DFT results

Compound; Symmetry; Case; Theory; Remark; Result; experiment
ZrCdSi2O7; C2; -; ωB97X; -; calculated direct gap E_g,dir 10.70 eV; -
Zn5Cd2Te7; R3m; +1% biaxial strain in the (0001) plane; HSE; -; calculated direct gap E_g,dir 1.774 eV; -
AuAg2K3As2; C2/m; +2.4% biaxial strain in the (001) plane, other dimensions held; GGA-PBEsol; -; calculated direct gap E_g,dir 1.016 eV; -
SbSe2; C2; -; HSE06+D3; -; calculated direct gap E_g,dir 1.394 eV; -
Mg4S2SeTe; P3m1; +2% biaxial strain in the (0001) plane; GGA-PBEsol; -; calculated direct gap E_g,dir 1.511 eV; -
SnNa2Cl4; Cmmm; on the lattice of Na2SnBr4; HSE; -; "calculated direct gap E_g,dir 4.101 eV; hole effective mass (harmonic mean over directions) 2.567 mₑ"; -
InScAg2S4; P222_1; -; HSE; -; calculated direct gap E_g,dir 2.523 eV; -
Al5InAs4P2; P3m1; at 4 GPa; HSE; -; "calculated direct gap E_g,dir 2.628 eV; median optical transition energy 5.596 eV"; -
Sc2SeTe2; R3m; -; vdW-DF2; -; calculated direct gap E_g,dir 1.057 eV; -
SrKAs; P4/nmm; on the lattice of KSrSb; TASK; -; calculated direct gap E_g,dir 2.556 eV; -
Ti4Se3Te5; -; sheet, on the lattice of Zr4Se3Te5; r²SCAN; doubtful: the gap is so narrow that the bands may be crossed or inverted; calculated direct gap E_g,dir 0.064 eV; -
RhCs3Cl6; R-3; -; DD-RSH-CAM; -; calculated direct gap E_g,dir 6.233 eV; -
AlYCO; R-3m; -; LAK; -; calculated direct gap E_g,dir 1.585 eV; -
LaY3Ge2Mo2O16; C2; -1.5% biaxial strain in the (010) plane; r²SCAN; -; calculated direct gap E_g,dir 2.630 eV; -
HfTi7O16; P1; +2% uniaxial strain along [001]; LAK; -; calculated direct gap E_g,dir 2.988 eV; -
Cs2Sr2PAs; P4mm; -2.25% biaxial strain in the (001) plane, other dimensions held; HSE; -; "calculated direct gap E_g,dir 2.049 eV; energy difference ΔE with respect to the unstrained lattice 6.451 meV per atom; half-trace of the in-plane stress tensor (compression negative) -1.112 GPa"; -
CdCu2GeS4; Pmn2_1; at 12 GPa; HSE; -; "calculated direct gap E_g,dir 2.254 eV; median optical transition energy 7.065 eV"; CdCu2GeS4 (orthorhombic wurtzite-like, Pmn21) at ambient pressure: band gap = 2.05 eV (quoted from earlier experiment)
GaAl5NP3As2; Pm; -; SCAN0; -; calculated direct gap E_g,dir 1.772 eV; -
C4H12P10S8; P-1; -; HSE06+D3(BJ); -; calculated direct gap E_g,dir 1.020 eV; -
Zr2La2Se7; Fd-3m; -; M05; -; calculated direct gap E_g,dir 2.555 eV; -
CsLiTeSe; P3m1; -; MS1; -; calculated direct gap E_g,dir 0.860 eV; -
beta-TeO2; Pbca; at 6 GPa; vdW-DF2; -; calculated direct gap E_g,dir 2.418 eV; TeO2 (Pbca) at ambient pressure: optical gap = 3.7 eV (optical absorption)
Al2STe2; C2/m; -; rev-vdW-DF2; -; calculated direct gap E_g,dir 1.860 eV; -
Pd2Se3; Cmcm; -; HSE; -; "calculated direct gap E_g,dir 0.967 eV; median optical transition energy 3.295 eV"; -
HgBa2S3; Pnma; -; HSE; -; "calculated direct gap E_g,dir 2.309 eV; hole effective mass (harmonic mean over directions) 0.637 mₑ"; -
MgPb3S4; P4/mmm; -; HSE; -; "calculated direct gap E_g,dir 0.823 eV; hole effective mass (harmonic mean over directions) 0.144 mₑ"; -
RuAl2; Fddd; +2.4% uniaxial strain along [010]; HSE; -; "calculated direct gap E_g,dir 1.717 eV; energy difference ΔE with respect to the unstrained lattice 7.318 meV per atom; σ_uniaxial (tensile > 0) 6.979 GPa"; -
ZrCaSiGeO7; P1; -2.4% biaxial strain in the (001) plane, other dimensions held; HSEsol; -; calculated direct gap E_g,dir 6.564 eV; -
perovskite ScYO3; -; -3% uniaxial strain along [001], other dimensions held; evGW0@r²SCAN; -; "calculated direct gap E_g,dir 7.359 eV; median optical transition energy 11.47 eV"; -
TiIn2F6; P-3m1; +1.6% uniaxial strain along [1-100]; HSE; -; "calculated direct gap E_g,dir 3.989 eV; energy difference ΔE with respect to the unstrained lattice -0.244 meV per atom; σ_uniaxial (tensile > 0) -0.218 GPa"; -
HgZnMg2SSe3; Pm; at 2 GPa; HSEsol; -; calculated direct gap E_g,dir 1.831 eV; -
C20H17N3O3; P1; at 1 GPa; mTASK; -; calculated direct gap E_g,dir 3.884 eV; -